Computed values

| Formula | Space group | Case | expt. | Functional | Remark | Result |
|---|---|---|---|---|---|---|
| Mo1 Nb1 S4 | Pm, no. 6 | - | - | LDA | - | calculated band gap 0.00 eV |
| tellurium dioxide | P42/mbc, no. 135 | - | TeO2 (alpha-TeO2 (paratellurite), P41212): smallest direct gap 3.79 eV (powder, diffuse reflectance spectroscopy) | rVV10 | - | calculated E_g^dir 3.225 eV |
| Y6InAgZn4 | I4/mmm | - | - | r2SCAN | - | electronic DOS in a window of about ±0.4 eV centered on the Fermi energy 0.729 states/eV per atom; highest zone-center phonon frequency of the computed cell 175.8 cm-1; energy of mixing ΔE_mix (reference states: Y3AgZn2 and Y3InZn2, both in space group P4/mmm) 1.287 meV atom⁻¹ |
| Cs2 O8 S2 Sr1 | R-3m, no. 166 | - | - | PBEsol | - | calculated band gap 5.75 eV |
| Al1 Ni2 Si2 | P-3m1, no. 164 | - | - | optB86b-vdW | - | volume 12.8 Å³/atom |
| Cu4 Ga2 Ni1 Pt5 | C2/m, no. 12 | P = 4 GPa | - | MACE-MPA-0 (machine-learned potential) | - | softest optical mode frequency at q = 0 (negative if unstable) 42.80 cm-1 |
| Ag1 Li1 Pd2 Zr2 | Amm2, no. 38 | - | - | r2SCAN | - | electronic DOS in a window of about ±0.2 eV centered on the Fermi energy 0.441 states/eV per atom |
| Cd8 Se1 Te7 | P-42m, no. 111 | - | - | PBEsol | - | calculated band gap 0.58 eV |
| As1 Ni1 Zn1 | F-43m, no. 216 | - | - | OFR2 | - | volume 14.7 Å³/atom |
| TaSi2C3 | P3m1 | +2% uniaxial strain along [0001] | - | WC | - | electronic DOS in a window of about ±0.2 eV centered on the Fermi energy 0.432 states/eV per atom |
| InPdCu2Sn8 | I4/mmm | - | - | r2SCAN | - | volume 24.3 Å³/atom |
| Mg2Cu2AsP | Imma | - | - | rVV10 | doubtful: it includes the strain energy of another functional's geometry | energy of mixing ΔE_mix (reference states: MgCuAs and MgCuP, both in space group P4/nmm) 6.824 meV atom⁻¹ |
| LiLuS2 | P-3m1 | - | - | PBEsol | - | second-order elastic constant C13 10.42 GPa; second-order elastic constant C33 100.6 GPa; second-order elastic constant C44 20.02 GPa; Poisson's ratio (Voigt–Reuss–Hill average) 0.233; polycrystalline longitudinal sound velocity 4.213 km s⁻¹; polycrystalline transverse sound velocity 2.486 km s⁻¹ |
| V2NiPt2Pd | Pmm2 | - | - | vdW-DF-cx | - | electronic DOS in a window of about ±0.4 eV centered on the Fermi energy 0.791 states/eV per atom |
| Cd1 S6 Sn5 | C2/m, no. 12 | same cell size and shape as Pb5CdS6 | - | GW (G0W0@r2SCAN) | - | calculated band gap 0.69 eV |
| Hf1 Mg1 O4 Zn1 | Imma, no. 74 | - | - | PBEsol | doubtful: two programs disagree under PBEsol | mean phonon thermal conductivity κ_ph at a temperature of 300 K 10.82 W m⁻¹ K⁻¹; isotropic average of the lattice thermal conductivity tensor at 300 K in the absence of isotopic disorder 10.94 W m⁻¹ K⁻¹ |
| tantalum monoxide | R-3m, no. 166 | P = 4 GPa | TaO (Fm-3m) at ambient pressure: volume 10.50 Å³/atom (diffraction) | PBEsol | - | volume 10.7 Å³/atom |
| Sr6Se3TeS2 | C2/m | - | - | r2SCAN | - | softest optical mode frequency at q = 0 (negative if unstable) 61.17 cm-1 |
| S5 Sn6 Te1 | C2/m, no. 12 | - | - | SevenNet-0 (machine-learned potential) | without LO-TO splitting | highest optical phonon frequency at Γ 216 cm-1 |
| In1 Ir1 Li2 | F-43m, no. 216 | - | In1 Ir1 Li2 (Fm-3m): volume 17.01 Å³/atom (diffraction) | rSCAN | - | volume 15.4 Å³/atom |
| Br1 H1 Se1 Tl2 | P21/m, no. 11 | -1.2% isotropic strain within the (001) plane | - | HSE06 | - | calculated band gap 2.19 eV |
| D022 TaPd3 | I4/mmm | +3.6% uniaxial strain along [100] | - | LDA | without LO-TO splitting | highest optical phonon frequency at Γ 220 cm-1 |
| HfGe3S2Se6 | Pm | - | - | HSE06+D3(BJ) | - | electronic DOS in a window of about ±0.4 eV centered on the Fermi energy 0.116 states/eV per atom |
| cadmium cyanamide | R-3m, no. 166 | ε_[11-20] = -1.5%, uniaxial | unstrained CdCN2 (R-3m): volume 13.10 Å³/atom (diffraction) | PBEsol | - | volume 12.9 Å³/atom |